Calculated properties

cubic BN / DFT (r2SCAN) / atomic volume 5.9 A^3/atom [measured: volume 5.91 Å³/atom (diffraction)]